DFT results

[DFT-HSE06] dicesium trisulfide (No. 36), ε_biax = +2% in the (010) plane, all other strains zero: calculated bandgap energy = 2.4 eV
[DFT-HSE06] aluminum nitride (No. 216), +2% (111) biaxial strain: calculated bandgap energy = 4.4 eV [measured: unstrained AlN (zinc blende, F-43m): band gap = 5.34 eV (indirect)]
[r2SCAN+D3(BJ)] Ga4PAs3 (Pm), at 2 GPa: calculated bandgap energy = 1.2 eV [measured: Ga4PAs3 (alloy, F-43m): band gap = 1.72 eV (film, photoluminescence)]
[DFT (LDA)] AlB3N4 (Pmm2): calculated bandgap energy = 2.1 eV
[DFT-r2SCAN] WIrO6 (P4/mmm), -1.2% uniaxial strain along [001]: calculated bandgap energy = 0.0 eV
[HSE06@PBE] 3C-silicon carbide, uniaxial [001] strain of -1%: calculated bandgap energy = 2.1 eV [measured: unstrained SiC (3C, F-43m): band gap = 2.3 eV (indirect)]
[PBE+D3(BJ)] AuBi3 (P4/mmm), at 2 GPa: calculated bandgap energy = 0.0 eV
[optB88-vdW+U] nickel(II) oxide (No. 166): calculated bandgap energy = 3.2 eV [measured: band gap = 3.5 eV (4 K, optical reflectivity)]
[GW (G₀W₀@PBE)] HfSnO₄ (No. 164), ε_biax = +2% in the (0001) plane, all other strains zero: calculated bandgap energy = 3.3 eV
[HSE06@PBE] Sr3As4 (Fdd2): calculated bandgap energy = 1.1 eV
[DFT-r2SCAN] V₂MoSe₆ (No. 136): calculated bandgap energy = 0.0 eV
[DFT-PBE] PbHfO₂S (No. 123), at 3 GPa: calculated bandgap energy = 1.5 eV
[r2SCAN0] rubidium hexachlorostannate (No. 225), keeping the Rb₂SnBr₆ lattice: calculated bandgap energy = 5.2 eV
[HSE03] Sr₂MgSn₂O₇ (No. 113): calculated bandgap energy = 3.7 eV
[GW (G₀W₀@PBE)] rock-salt calcium sulphide: calculated bandgap energy = 4.1 eV [measured: band gap = 4.41 eV]
[PBE0@PBE] ordered GeS₀.₅Se₀.₅ (No. 38), at 1 GPa: calculated bandgap energy = 1.6 eV [measured: GeS0.5Se0.5 (alloy, Pnma) at ambient pressure: band gap = 1.38 eV (polarised absorption and photoreflectance)]
[DFT-PBE] Rb₂YAuCl₆ (No. 225): calculated bandgap energy = 2.0 eV
[HSE06@PBE] SrPbZr₂O₆ (No. 25), at 5 GPa: calculated bandgap energy = 4.8 eV
[DFT-PBE] ZrW₂MoN₄ (No. 10), -3% (001) biaxial strain: calculated bandgap energy = 0.0 eV
[DFT-HSE06] KLaTi2O6 (Amm2): calculated bandgap energy = 3.6 eV
[DFT-r2SCAN] Cd2SnGeO6 (R3), at 4 GPa: calculated bandgap energy = 2.1 eV
[DFT-PBEsol] Hf₄TaC₅ (No. 139): calculated bandgap energy = 0.0 eV
[DFT-PBEsol] ordered Nb₀.₅Ta₀.₅Al₃ (No. 12), ε_biax = +2% in the (001) plane, all other strains zero: calculated bandgap energy = 0.0 eV
[PBE0] ordered Sc₀.₇₅Ga₀.₂₅N (No. 123): calculated bandgap energy = 2.0 eV